Computed values

formula, symmetry, system, functional, result, expt.
WHf4, I4/m, -, PET-OMat-S (machine-learned potential), Hill shear modulus 30.65 GPa; Young's modulus E in the Hill approximation 83.24 GPa; elastic stiffness constant C11 125.9 GPa; elastic stiffness constant C12 82.98 GPa; elastic stiffness constant C13 77.49 GPa; elastic stiffness constant C33 154.9 GPa, -
ZrZnGa2, P4/mmm, -, MACE-MPA-0 (machine-learned potential), Hill shear modulus 67.82 GPa; Young's modulus E in the Hill approximation 170.8 GPa; elastic stiffness constant C11 192.2 GPa; elastic stiffness constant C12 77.36 GPa; elastic stiffness constant C13 80.07 GPa; elastic stiffness constant C33 204.2 GPa, -
A15 PdV3, -, -, PET-OMAD-S (machine-learned potential), Hill shear modulus 89.24 GPa; Young's modulus E in the Hill approximation 234.2 GPa; elastic stiffness constant C11 365.3 GPa; elastic stiffness constant C12 128.8 GPa; elastic stiffness constant C44 73.82 GPa; Poisson's ratio (Voigt–Reuss–Hill average) 0.312, -
RuAl2, Fddd, at 8 GPa, DFT (LDA), Hill shear modulus 128.4 GPa; Young's modulus E in the Hill approximation 323.3 GPa; Poisson's ratio (Voigt–Reuss–Hill average) 0.259; isotropic aggregate VP 7.694 km s⁻¹; vt (polycrystal) 4.390 km s⁻¹; θD^el 619.7 K, "RuAl2 (orthorhombic TiSi2 type, Fddd) at ambient pressure: Debye temperature = 520 K (ceramic, from elastic constants, ultrasonic pulse echo)"
ZnSbInS4, Imma, -, DFT-PBEsol, Hill shear modulus 23.85 GPa; Young's modulus E in the Hill approximation 64.37 GPa; Poisson's ratio (Voigt–Reuss–Hill average) 0.350; isotropic aggregate VP 4.734 km s⁻¹; vt (polycrystal) 2.276 km s⁻¹, -
As2SSe2, R-3m, -, SevenNet-l3i5+D3(BJ) (machine-learned potential), Hill shear modulus 27.38 GPa; Young's modulus E in the Hill approximation 70.79 GPa; elastic stiffness constant C11 103.5 GPa; elastic stiffness constant C12 36.54 GPa; elastic stiffness constant C13 42.61 GPa; elastic stiffness constant C33 69.62 GPa, -
cubic titanium disulfide, -, -, DFT-PBEsol, Hill shear modulus 31.38 GPa; Young's modulus E in the Hill approximation 78.60 GPa; elastic stiffness constant C11 82.89 GPa; elastic stiffness constant C12 37.95 GPa; elastic stiffness constant C44 39.24 GPa; Poisson's ratio (Voigt–Reuss–Hill average) 0.253, -
AgCuCdSiS4, I-4, -, MACE-MPA-0 (machine-learned potential), Hill shear modulus 19.76 GPa; Young's modulus E in the Hill approximation 53.47 GPa; elastic stiffness constant C11 83.92 GPa; elastic stiffness constant C12 57.28 GPa; elastic stiffness constant C13 50.19 GPa; elastic stiffness constant C33 68.52 GPa, -